At the r²SCAN+D3(BJ) level, trigonal ordered MoSSe0.5Te0.5 (space group P3m1) (biaxial ε_∥ = -3%, (0001) plane) shows a lattice parameter a of 3.190 Å, a unit-cell parameter c of 13.04 Å, a ρ of 6.683 g/cm3, a mean distance to the closest neighbouring atom of 2.462 Å, a shortest center-to-vertex distance in the Te coordination polyhedron of 2.693 Å and a distance from tellurium to the furthest atom in its first coordination sphere of 2.693 Å. At the r²SCAN level, trigonal Nb2 Ta6 Zr1 (space group P-3m1) shows an atomic volume of 18.5 Å^3/atom. At the vdW-DF level, hexagonal Sn1 V1 (space group P6/mmm) (biaxial ε_∥ = +1%, (10-10) plane) shows a DOS near E_F (about ±0.2 eV) of 0.854 states/eV per atom. According to r²SCAN+rVV10, trigonal Nb1 Pt1 S6 Sn1 (space group P3m1) ([1-100], [11-20] shear strain component = +3.38%) has a mean distance to the closest neighbouring atom of 2.464 Å, a shortest center-to-vertex distance in the Sn coordination polyhedron of 2.519 Å and a distance from tin to the furthest atom in its first coordination sphere of 2.557 Å. At the SevenNet-l3i5 (machine-learned potential) level, TiSiO4 (space group Cmmm) shows a bulk modulus B of 222 GPa. At the r²SCAN level, hexagonal Sc1 V2 (space group P6/mmm) shows a DOS near E_F (about ±0.2 eV) of 0.809 states/eV per atom and a Fermi-surface average of v_F of 3.193 10⁵ m/s. At the GGA-PBEsol level, monoclinic As2 Ga1 In5 Sb4 (space group Pm) (uniaxial strain ε = -0.5% along [010]) (remark: doubtful) shows a DOS near E_F (about ±0.4 eV) of 0.460 states/eV per atom. According to r²SCAN+rVV10, triclinic C24H15F6O8PS8 (space group P-1) has an atomic volume of 11.0 Å^3/atom. At the GGA-PBEsol level, MnNi6In (space group P4/mmm) shows a DOS near E_F (about ±0.2 eV) of 1.042 states/eV per atom, a spin polarisation of the electronic states near the Fermi level of -10.24 % and a largest on-site spin moment of 3.043 Bohr magnetons. According to HSE, orthorhombic K2 Pd1 S2 (space group Cmc21) has a calculated smallest direct gap of 2.739 eV. According to ωB97X, tetragonal Fe1 Ga3 (space group P42/mnm) (uniaxial strain ε = +1.5% along [100]) has a calculated band gap of 4.84 eV. At the SCAN0 level, rhombohedral Cs1 F6 I1 (space group R-3m) shows a calculated smallest direct gap of 6.276 eV and a median ħω of optical transitions of 10.71 eV. According to r²SCAN, tetragonal Fe2 K1 S2 (space group I4/mmm) has an E_f of -0.59 eV/atom. According to r²SCAN, rock-salt ZnO (uniaxial strain ε = +1.5% along [001]) has an atomic volume of 9.8 Å^3/atom. Experimentally, unstrained ZnO (P63mc) has a volume of 11.90 Å³/atom (293 K, diffraction). According to rMGGAC, tetragonal Ga1 O2 Sb1 Se1 (space group P4mm) (biaxial ε_∥ = +0.75%, (001) plane) (remark: doubtful: the run may have ended in a false, metastable or unconverged electronic or spin state) has a calculated smallest direct gap of 2.440 eV. According to LDA, tetragonal Co4 Cu1 Pt5 (space group P4/mmm) (+3% (001) biaxial strain, out-of-plane dimension fixed) has a DOS near E_F (about ±0.2 eV) of 1.133 states/eV per atom, a spin polarisation of the electronic states near the Fermi level of -60.92 %, a largest on-site spin moment of 1.917 Bohr magnetons, a MAE (positive for easy axis) of 0.333 meV per atom, a uniaxial magnetocrystalline anisotropy constant K_u (positive for easy axis) of 3.972 MJ/m³ and an atomic orbital magnetic moment (most magnetic element) of 0.091 Bohr magnetons. According to GW (G₀W₀@r²SCAN), monoclinic Cr1 O4 V1 (space group C2/m) has a calculated band gap of 1.74 eV. Experiment gives Cr1 O4 V1 (orthorhombic Cr1 O4 V1-type (phase III), Cmcm) a band gap of 2.62 eV (powder, 300 K, optical absorption). According to HSE, tetragonal Pd3 Si4 Y2 Zn1 (space group P-4m2) (biaxial ε_∥ = -2%, (001) plane) (remark: doubtful) has a strain-induced change in total energy of 2.535 meV per atom. According to r²SCAN, orthorhombic Ba3 O9 Ru1 Ti1 Zr1 (space group Amm2) has a DOS near E_F (about ±0.4 eV) of 0.127 states/eV per atom, a spin polarisation of the electronic states near the Fermi level of -89.56 % and a largest on-site spin moment of 1.239 Bohr magnetons. At the HISS level, MnFeCo2Pd6 (space group P21/m) (on the lattice of MnFeCo2Ni6) shows a calculated band gap of 0.00 eV. According to PET-OMat-S (machine-learned potential), Ag2AuSn4 (space group C2/m) (remark: without LO-TO splitting) has a highest optical phonon frequency at Γ of 151 cm⁻¹. At the mBEEF level, Ga3BN3P (space group Cm) shows an atomic volume of 11.8 Å^3/atom. At the GGA-PBEsol level, cubic Hg3 Mn1 Se4 (space group P-43m) (remark: without LO-TO splitting) shows a highest optical phonon frequency at Γ of 214 cm⁻¹. According to MS1, tetragonal Ag1 Ca2 Pd4 Sb3 (space group P-4m2) (remark: doubtful: it includes the strain energy of another functional's geometry) has an E_f of -0.75 eV/atom. At the HSEsol level, HfZrO4 (space group Pm) (remark: doubtful) shows an orientationally averaged effective hole mass (harmonic average) of 2.685 m0. At the r²SCAN+D3(BJ) level, orthorhombic F3 P1 Te1 (space group Pmn21) (at a pressure of 8 GPa) shows an average electron effective mass of 0.77 m0. At the GGA-PBEsol level, triclinic Au1 F5 Mg1 (space group P-1) (remark: doubtful) shows an orientationally averaged effective hole mass (harmonic average) of 2.974 m0. According to GGA-PBEsol, monoclinic Al3 Mg1 Sr2 (space group Cm) has a Debye temperature (elastic) of 332.9 K. According to Stillinger-Weber (force field), rhombohedral ordered Cd0.75Zn0.25S0.25Te0.75 (space group R3m) has a bulk modulus B of 49 GPa. According to GGA-PBEsol, B2CSe (space group I-42d) has an E_f of 0.04 eV/atom. According to BEEF-vdW, orthorhombic Fe1 Mn1 Ni4 Pt2 (space group Pmm2) has a DOS near E_F (about ±0.2 eV) of 0.740 states/eV per atom, a spin polarisation of the electronic states near the Fermi level of -33.10 % and a largest on-site spin moment of 3.449 Bohr magnetons. According to HSE, monoclinic Hg1 Mg2 S2 Te1 (space group Cm) has a calculated smallest direct gap of 1.961 eV.